formula	symmetry	functional	cell volume per atom [Å³ per atom]	experiment
TlInSe2	R-3m, #166	r2SCAN+rVV10	27	TlInSe2 (I4/mcm): volume 27.77 Å³/atom (diffraction)
Zn3Be2S5	P2_1, #4	HSE06 hybrid DFT	17	-